In the lab, TiS3 (P21/m) shows a thermal conductivity of 3.5 W/(m K) (polycrystal, 95% dense, laser flash diffusivity from 323 K). monoclinic TiS$_3$ (titanium trisulfide) (space group P2$_1$/m, #11) (temperature: 300) was studied in HSE06+D3, where its phonon thermal conductivity along c at room temperature from Boltzmann transport calculations with the HSE06 hybrid functional equals 2.46 W m⁻¹ K⁻¹.
Pa2Pd2Sn (space group Cmmm) was studied in r²SCAN, where its enthalpy of formation equals -0.60 eV per atom.
monoclinic Ca$_2$PdCu (space group P2$_1$/m, #11) was studied in r²SCAN, where its bulk modulus equals 46 GPa.
the monoclinic MoTbO4Cl(001) surface (space group #12) was studied in r²SCAN, where its E$_{surf}$ equals 0.34 J/m2.
A (023)-oriented surface of orthorhombic Hf$_3$PtN (space group Cmcm, #63) was studied in r²SCAN, where its E$_{vac}$ − E$_F$ equals 4.04 eV.
CuAl5 (space group Cmcm) (spin-orbit: if heavy) was studied in isotropic Eliashberg theory in r2SCAN, where its isotropic Migdal–Eliashberg critical temperature equals 0.1 K.
Within HSE, orthorhombic In$_2$AlP$_3$ (space group Imm2, #44) is found to have a calculated E$_g$ of 2.19 eV.
Experiment gives InTe (tetragonal, I4/mcm) a density of 6.29 g/cm³. InTe (space group Fm-3m) was studied in GGA-PBEsol, where its density equals 6.89 g/cm3, its signed distance to the hull of all other phases (positive above) equals -25 meV atom⁻¹ and its DOS at E$_F$ equals 0.44 per eV per atom.
Within r2SCAN+rVV10, In2SiS3 (space group P-1) is found to have a shear modulus of elasticity of 9 GPa and a Young modulus of 23 GPa.
Within HSE, calcite-type vanadium borate (space group R$\bar{3}$c, #167) is found to have a calculated minimum direct band gap of 2.90 eV.
When CuAlTe2 (I-42d) is measured, the band gap is 2.06 eV. CuAlTe2 (space group I-42d) was studied in DD-r2SCANH with spin-orbit coupling, where its calculated E$_g$ equals 2.20 eV.
The (112) surface of Th2In (space group I4/mcm) was studied in r²SCAN, where its E$_{surf}$ equals 1.13 J/m2.